Simulation summary

rock-salt lead selenide by HSE06 with spin-orbit coupling → calculated E_gap 0.20 eV [experiment: band gap = 0.28 eV (cubic)]
Fe₈Ga (R3̄, No. 148) by r2SCAN → bulk modulus B 165 GPa
Eu₂IrGa₃ (P6₃/mmc, No. 194) by r2SCAN → atomic volume 19.8 Å³/atom [experiment: volume = 20.23 Å³/atom (293 K, diffraction)]
InAlO3 (P63/mmc) by HSE06 → calculated E_gap 4.05 eV